Computed values

SevenNet-0 (machine-learned potential) run on Pd3Fe [Pm-3m], on the lattice of Ni3Fe finished: longitudinal speed of sound in a polycrystal = 5.607 km/s, transverse speed of sound in a polycrystal = 3.241 km/s, elastic Debye temperature = 481.0 K
RPBE run on ordered In0.5Ga0.5P [P3m1] finished: volume = 24.4 Å³/atom
PBE+D3 run on Ga4PAsSb2 [Pm], uniaxial [100] strain of +2.4% finished: volume = 26.1 Å³/atom
DFT (PBEsol) run on TaNbO5 [Pmn21], -0.75% equibiaxial strain in (010) finished: longest distance from Nb to its first shell of neighbours = 2.199 Å, strain normal to the (010) plane = 0.450 %
DFT (PBE) run on Ag2SeP [R-3m] finished: volume = 19.3 Å³/atom
MACE-MPA-0 (machine-learned potential) run on ordered CaMg1.75Zn0.25 [Amm2] finished: shear modulus (Hill average) = 17.73 GPa, Young's modulus (Hill average) = 44.71 GPa
PET-OMat-S (machine-learned potential) run on TaMo3CN [Cm], +1.5% equibiaxial strain in (001) finished: volume = 12.8 Å³/atom
PBE+D3(BJ) run on AuGaCl4 [C2/m], at a pressure of 0.5 GPa finished: computed smallest direct gap = 1.381 eV
hybrid DFT (HSE06) run on CdHgSe2 [P3m1], +1% biaxial strain in the (0001) plane finished: computed band gap = 0.57 eV
PET-OMat-S (machine-learned potential) run on TaWS4, sheet, +3.6% biaxial strain in its plane finished: energy relative to the unstrained cell = 38.08 meV/atom, mean in-plane stress, positive in tension = 5.156 N/m
DFT (PBEsol) run on LaBiS3 [P3m1], on the lattice of LaYS3 finished: computed smallest direct gap = 1.431 eV
EAM (force field) run on AgNiCu2 [Cm] finished: lowest optical phonon at the zone centre (negative if imaginary) = 64.46 cm⁻¹
SevenNet-0+D3(BJ) (machine-learned potential) run on hexagonal BaTiS3 [P63/mmc], uniaxial [1-100] strain of +0.5% finished: volume = 22.4 Å³/atom [expt.: unstrained BaTiS3 (P63/mmc): volume = 22.92 Å³/atom (diffraction)]
DFT (PBEsol) run on IrCo3GeSi3 [R3], at a pressure of 5 GPa finished: lowest optical phonon at the zone centre (negative if imaginary) = 149.1 cm⁻¹
DFT (r2SCAN) run on ordered MoSe0.5Te1.5 [P-6m2] (remark: doubtful: it includes the strain energy of another functional's geometry) finished: formation energy = -0.39 eV/atom
DFT (PBEsol) run on GeSnO3 [I4/m], at a pressure of 0.5 GPa finished: computed band gap = 1.40 eV
DFT (PBEsol) run on tetragonal ZrO2, at a pressure of 8 GPa (remark: doubtful) finished: volume = 10.6 Å³/atom [expt.: ZrO2 (P42/nmc) at ambient pressure: volume = 11.16 Å³/atom (diffraction)]
WC run on dhcp Pd [P63/mmc], +1% equibiaxial strain in (0001) finished: density of states within about 0.2 eV of the Fermi level = 2.296 states/eV per atom, mean Fermi velocity = 2.174 10⁵ m/s
DFT-LDA run on PCl3 [P63] (remark: doubtful) finished: electron effective mass = 1.19 m_e
MACE-MPA-0 (machine-learned potential) run on LuScSi2O7 [C2], +1.6% biaxial strain in the (010) plane finished: volume = 12.5 Å³/atom
DFT (PBEsol) run on TaNbMo3 [Cm], uniaxial [010] strain of -2% finished: volume = 16.0 Å³/atom
PW91 run on TlVCGe [R3m] finished: computed band gap = 0.41 eV
DFT (PBEsol) run on FeCoPdNi [Pmmm], (100) plane strained biaxially by +3%, remaining dimensions unchanged finished: mean distance to the nearest neighbour = 2.563 Å, shortest distance from Ni to its first shell of neighbours = 2.563 Å, longest distance from Ni to its first shell of neighbours = 2.648 Å
DFT (PBE) run on Hf2VWSi4 [Pmmm] finished: density of states within about 0.2 eV of the Fermi level = 0.713 states/eV per atom